Computed values

At the DFT-LDA level, tetragonal CdSnMgO₃ [P4mm, No. 99] (pressurized to 4 GPa) shows a computed electronic band gap of 1.03 eV.
According to PET-MAD-S 1.6 (machine-learned potential), CaPdBr6 [R-3] (remark: without LO-TO splitting) has a highest Γ-point phonon frequency of 242 1/cm.
According to GGA-PBEsol, rhombohedral InAlB₂N₄ [R3m, No. 160] has a V/N of 9.2 Å³ per atom.
At the vdW-DF-C09 level, orthorhombic Hg₄GaVO₈ [F222, No. 22] (+5.4% shear deformation between [001] and [010]) (remark: doubtful: the differences between the cells may be largely numerical noise or rounding) shows a conduction-band effective mass of 0.40 mₑ.
According to GGA-PBEsol, a sheet of VSeTe (-1% biaxial strain in its plane) has a maximum site-projected spin moment of 0.982 μB.
When unstrained Ge (Fd-3m) is measured, the volume is 22.63 Å³/atom (diffraction). According to GGA-PBE, 4H-Ge (+2.25% (0001) biaxial strain) has a V/N of 24.9 Å³ per atom.
According to DFT-LDA, rhombohedral Hf₂AuAl₃ [R-3m, No. 166] (+2.4% (11-20) biaxial strain) has a strain perpendicular to the (11-20) plane of -1.413 %.
According to DFT-LDA, orthorhombic TiNiAl [Amm2, No. 38] has a DOS within ~0.4 eV of EF of 1.000 states/eV per atom, a DOS spin polarization near EF of 5.09 % and a maximum site-projected spin moment of 0.315 μB.
According to GFN1-xTB (tight binding), monoclinic SnSi₃C₂Ge₂ [Pm, No. 6] (remark: doubtful: it relaxed to a cell whose proportions differ from the given one's by over 8%) has a DOS within ~0.2 eV of EF of 0.237 states/eV per atom.
At the r²SCAN level, monoclinic AgFeZr₂F₁₁ [C2/m, No. 12] shows a maximum site-projected spin moment of 3.740 μB.
At the GGA-PBEsol level, tetragonal BaAl₂SnO₆ [I-42m, No. 121] shows a V/N of 10.9 Å³ per atom.
At the GGA-PBEsol level, tetragonal LiAgIn₂Se₄ [I-4, No. 82] shows a formation energy from the elements of -0.61 eV atom⁻¹.
According to HSEsol, rhombohedral InAlO₃ [R32, No. 155] (same cell size and shape as InGaO₃) has a computed electronic band gap of 3.34 eV.
At the GGA-PBEsol level, cubic ScNiAs [F-43m, No. 216] shows a directional harmonic mean hole mass ⟨1/mh*⟩⁻¹ of 0.307 mₑ, a Voigt–Reuss–Hill shear modulus of 74.49 GPa, an isotropic Young's modulus in the Voigt–Reuss–Hill (VRH) scheme of 187.4 GPa, an elastic constant C11 of 222.0 GPa and an elastic constant C12 of 82.61 GPa.
At the PET-OMat-S (machine-learned potential) level, orthorhombic Ni₂AgIn₃ [Cmmm, No. 65] shows a minimum optical phonon frequency ω_min at the Γ point (imaginary modes negative) of 61.22 1/cm.
At the SCAN level, wurtzite AlSb [P6₃mc, No. 186] (+1.5% shear deformation between [11-20] and [0001]) shows a strain energy of 0.537 meV atom⁻¹ and a shear stress τ of 0.389 GPa.